First-principles data

formula	space group	case	method	volume [Å³ per atom]	lab value
cubic barium titanium oxide	Pm-3m	external pressure of 4 GPa	LDA	12	BaTiO3 (Pm-3m) at ambient pressure: volume = 12.86 Å³/atom (diffraction)